## Li10Zn4O9 (P42/nmc), +1.5% biaxial strain in the (001) plane
HSE06 hybrid DFT results
calculated smallest direct gap: 4.057 eV
hole mass (harmonic mean over directions): 1.797 m_e
energy relative to the unstrained cell: 2.577 meV/atom
mean in-plane stress, positive in tension: 2.877 GPa

## face-centered cubic argon, at 8 GPa
HSE06+D3 results
calculated smallest direct gap: 11.28 eV
experimental value: Ar (Fm-3m) at ambient pressure: band gap 14.16 eV (limit of the j=3/2 exciton series)

## hexagonal strontium nickelate, +1.5% uniaxial strain along [1-100]
r2SCAN meta-GGA results
calculated smallest direct gap: 1.857 eV

## Pb2LaNbO6 (C2/m)
HSE06 hybrid DFT results
calculated smallest direct gap: 3.271 eV

## cubic NaPbCoH<sub>6</sub> (F-43m)
B3PW91 results
calculated smallest direct gap: 3.304 eV

## triclinic C<sub>9</sub>H<sub>5</sub>F<sub>3</sub>MoO<sub>3</sub> (P1), at 8 GPa
DD-r2SCANH results
calculated smallest direct gap: 5.504 eV

## tetragonal Li<sub>2</sub>InGaTe<sub>4</sub> (I-42m)
DFT (PBEsol) results
calculated smallest direct gap: 0.806 eV

## rhombohedral Mn<sub>6</sub>Te<sub>5</sub>S (R3), -0.8% uniaxial strain along [11-20]
HSE06 hybrid DFT results
calculated smallest direct gap: 1.647 eV
largest spin moment on one atom: 4.543 μB
energy relative to the unstrained cell: 0.319 meV/atom
uniaxial stress, positive in tension: -0.538 GPa

## tetragonal Ca<sub>4</sub>SnTe<sub>5</sub> (I4/mmm), at 1.5 GPa
r2SCAN meta-GGA results
calculated smallest direct gap: 0.827 eV

## C7H6N4Se3 (P-1), on the lattice of C7H6N4S3
GW (G0W0 from PBEsol) results
calculated smallest direct gap: 2.933 eV

## cubic Cs<sub>2</sub>PoI<sub>6</sub> (Fm-3m), +4.5% biaxial strain in the (110) plane
HSE12 results
calculated smallest direct gap: 2.754 eV

## trigonal W<sub>2</sub>MoSe<sub>2</sub>Te<sub>4</sub> (P3m1)
HISS results
calculated smallest direct gap: 0.595 eV

## trigonal Na<sub>2</sub>Ta<sub>2</sub>Se<sub>3</sub>S (P3m1)
r2SCAN meta-GGA results
calculated smallest direct gap: 1.221 eV

## Ba2CaRuSe6 (I4/m)
HSE06 hybrid DFT results
remark: doubtful
calculated smallest direct gap: 1.289 eV

## rhombohedral BaMgC<sub>2</sub>N<sub>4</sub> (R-3m)
HSE06 hybrid DFT results
calculated smallest direct gap: 3.693 eV

## Hg2TeS (P1), +1.2% uniaxial strain along [100]
HSE06 hybrid DFT results
calculated smallest direct gap: 1.386 eV

## tetragonal Ge<sub>5</sub>Si<sub>3</sub> (P-4m2)
HSE06 hybrid DFT results
calculated smallest direct gap: 1.064 eV

## tetragonal CaIn<sub>2</sub>Te<sub>4</sub> (I422)
TASK results
calculated smallest direct gap: 1.621 eV

## monoclinic C<sub>6</sub>H<sub>8</sub>O<sub>5</sub> (P2/c), at 1 GPa
RS-DDH results
calculated smallest direct gap: 5.739 eV

## NaH6PO6 (P212121)
HSE06 hybrid DFT results
calculated smallest direct gap: 7.238 eV

## AgAlO2 (I-42d)
DSH results
calculated smallest direct gap: 3.834 eV

## BeCdSe2 (I-42d)
HSE06 hybrid DFT results
calculated smallest direct gap: 2.845 eV
shear modulus (Hill average): 30.90 GPa
Young's modulus (Hill average): 79.83 GPa
elastic constant C11: 97.82 GPa
elastic constant C12: 51.34 GPa
elastic constant C13: 49.88 GPa

## orthorhombic Ge<sub>4</sub>SPoTe<sub>2</sub> (Fmm2), +2.4% biaxial strain in the (001) plane
MN15 results
calculated smallest direct gap: 1.981 eV

## trigonal W<sub>3</sub>S<sub>2</sub>Se<sub>4</sub> (P3m1)
r2SCAN meta-GGA results
calculated smallest direct gap: 0.826 eV

## triclinic AlSb<sub>2</sub>Se (P-1), on the lattice of InSb2Se
HSE12s results
calculated smallest direct gap: 1.045 eV

## rhombohedral Ba<sub>2</sub>SBr<sub>2</sub> (R-3m)
HSE06 hybrid DFT results
calculated smallest direct gap: 4.510 eV

## CO2 (P42/mnm), at 1.5 GPa
LC-ωPBE results
calculated smallest direct gap: 14.86 eV

## monoclinic Mo<sub>3</sub>WO<sub>12</sub> (Cm), +2% biaxial strain in the (001) plane
HSE06 hybrid DFT results
calculated smallest direct gap: 3.309 eV

## orthorhombic Ga<sub>3</sub>Al<sub>2</sub>P<sub>4</sub>Sb (Imm2), +4.5% biaxial strain in the (001) plane
evGW0@PBEsol results
calculated smallest direct gap: 1.162 eV

## monoclinic Cd<sub>3</sub>HgSe<sub>4</sub> (Pm), -1.2% biaxial strain in the (100) plane
PBE0 results
calculated smallest direct gap: 1.749 eV

## MgBeSe2 (P3m1)
PBE0@PBE results
calculated smallest direct gap: 4.317 eV

## monoclinic Cd<sub>3</sub>PCl<sub>3</sub> (Pm), on the lattice of Cd3AsCl3
DFT (PBEsol) results
calculated smallest direct gap: 1.206 eV